crystal	symmetry	theory	result	measured
Ti2InN MAX phase	-	DFT-r2SCAN	current spin polarization (I_maj − I_min)/(I_maj + I_min) 0.00 %; minimum directional plasma frequency 3.22 eV; free-carrier plasma frequency along the direction where it is highest 3.38 eV; ρλ product 17.2 10⁻¹⁶ Ω m²; minimum ρλ over the transport axes 15.3 10⁻¹⁶ Ω m²; ρλ along the worst axis 18.3 10⁻¹⁶ Ω m²	-
LaHS	P63/mmc	DFT-r2SCAN	ρ 5.24 g/cm³; energy relative to competing phases -99 meV per atom; atomisation energy per atom 4.92 eV/atom	-
HoVO4 (holmium vanadate)	I41/a	DFT-r2SCAN	bulk elastic modulus 164 GPa	bulk modulus = 160 GPa (powder, high-pressure XRD in argon)
Ba3AlO5	I4/mcm	DFT-r2SCAN	ΔEf -2.8 eV/atom	-
Co4Ni3	R3	r2SCAN+rVV10	bulk elastic modulus 231 GPa	-
ZrZnGa2	P4/mmm	DFT-r2SCAN	ΔEf -0.5 eV/atom	-
Ti4MoC4N	R-3m	DFT-r2SCAN	ρ 5.79 g/cm³; energy relative to competing phases 57 meV per atom; atomisation energy per atom 6.96 eV/atom; electronic density of states at the Fermi level N(EF) 0.34 per eV per atom	-
Ni3RhGa4	R3	DFT-r2SCAN	volume 13 A^3/atom	-